Computed values

Ca3Ga3O14Si2Ta [#150]
functional: r2SCAN+rVV10
shear modulus: 43 GPa
Young's modulus: 116 GPa

TaRhGe [Pnma]
functional: DFT (r2SCAN)
shear modulus: 101 GPa
Young's modulus: 266 GPa

InS2Ta [#187]
functional: DFT (r2SCAN)
shear modulus: 32 GPa
Young's modulus: 81 GPa

BaRu4Sn6 [#121]
functional: DFT (r2SCAN)
shear modulus: 60 GPa
Young's modulus: 152 GPa

CdNPr3 [#221]
functional: DFT (r2SCAN)
shear modulus: 46 GPa
Young's modulus: 115 GPa

PrMg5 [P6/mmm]
functional: DFT (r2SCAN)
shear modulus: 17 GPa
Young's modulus: 45 GPa

Ba24NiO40Sn7 [#82]
functional: DFT (r2SCAN)
shear modulus: 29 GPa
Young's modulus: 72 GPa

AuGa6Sr [#123]
functional: DFT (r2SCAN)
shear modulus: 23 GPa
Young's modulus: 61 GPa

Cd2HgTe3 [#156]
functional: DFT (r2SCAN)
shear modulus: 14 GPa
Young's modulus: 38 GPa

Ga3Ta5 [#140]
functional: DFT (r2SCAN)
shear modulus: 95 GPa
Young's modulus: 244 GPa

Fe7O15Ti3 [#9]
functional: DFT (r2SCAN)
shear modulus: 78 GPa
Young's modulus: 206 GPa

CuSn2Y [#129]
functional: DFT (r2SCAN)
shear modulus: 38 GPa
Young's modulus: 96 GPa

Mo6O24Zn7 [#2]
functional: r2SCAN+U
shear modulus: 22 GPa
Young's modulus: 57 GPa

Y2Ir3Al [R-3m]
functional: DFT (r2SCAN)
shear modulus: 69 GPa
Young's modulus: 183 GPa

AsSr2 [#139]
functional: DFT (r2SCAN)
shear modulus: 25 GPa
Young's modulus: 60 GPa

As2O8PbRa2 [#166]
functional: DFT (r2SCAN)
shear modulus: 32 GPa
Young's modulus: 85 GPa

Cs3Te22 [#87]
functional: r2SCAN+rVV10
shear modulus: 10 GPa
Young's modulus: 27 GPa

CdHf6N4 [#63]
functional: DFT (r2SCAN)
shear modulus: 111 GPa
Young's modulus: 282 GPa

Bi2O7Ru2 [#227]
functional: DFT (r2SCAN)
shear modulus: 87 GPa
Young's modulus: 226 GPa

CrO3Y [#62]
functional: r2SCAN+rVV10
shear modulus: 107 GPa
Young's modulus: 275 GPa

ScAsTe [P4/nmm]
functional: r2SCAN+rVV10
shear modulus: 41 GPa
Young's modulus: 105 GPa

AgHf5Sn3 [#193]
functional: r2SCAN+rVV10
shear modulus: 63 GPa
Young's modulus: 163 GPa

Au2La5Ni [#55]
functional: r2SCAN+rVV10
shear modulus: 13 GPa
Young's modulus: 35 GPa

NW2 [#141]
functional: r2SCAN+rVV10
shear modulus: 113 GPa
Young's modulus: 309 GPa
measured: NW2 (fcc, Fm-3m): Young's modulus = 388 GPa (N-deficient film, residual compressive stress 1.78 GPa)

As2NdPd4 [#136]
functional: DFT (r2SCAN)
shear modulus: 43 GPa
Young's modulus: 118 GPa

CoSi2Ta2 [#12]
functional: DFT (r2SCAN)
shear modulus: 128 GPa
Young's modulus: 325 GPa

ZrSnTe [P4/nmm]
functional: DFT (r2SCAN)
shear modulus: 57 GPa
Young's modulus: 141 GPa

Ba15CaCu8O24 [C2]
functional: r2SCAN+U
shear modulus: 41 GPa
Young's modulus: 107 GPa

ScTaN2 [R-3m]
functional: DFT (r2SCAN)
shear modulus: 164 GPa
Young's modulus: 412 GPa

ordered Zr0.5Ti0.5N [#166]
functional: DFT-PBEsol
shear modulus: 169 GPa
Young's modulus: 422 GPa

Sc4SeTe4 [#87]
functional: DFT (r2SCAN)
shear modulus: 36 GPa
Young's modulus: 89 GPa

tetragonal Mo5Si3
functional: DFT-PBEsol
shear modulus: 130 GPa
Young's modulus: 334 GPa
measured: shear modulus = 126 GPa (single crystal, average of single-crystal elastic constants), Young's modulus = 323 GPa (single crystal, average of single-crystal elastic constants)